Pb2CdSe3 (space group P-3m1, trigonal) by r2SCAN meta-GGA -> atomic volume 27.2 Å3/atom
FeB (space group Pnma, orthorhombic), uniaxially strained by -1% along [001] by GGA-PBEsol -> atomic volume 7.7 Å3/atom [experiment: unstrained FeB (Pnma): volume 8.23 Å³/atom (300 K, diffraction)]
ScAlN2 (space group C2/m, monoclinic) by PET-OMat-S+D3(BJ) (machine-learned potential) -> atomic volume 9.8 Å3/atom
Ge7SiC8 (space group P3m1), +1.6% biaxial strain in the (0001) plane by rev-vdW-DF2 -> atomic volume 13.2 Å3/atom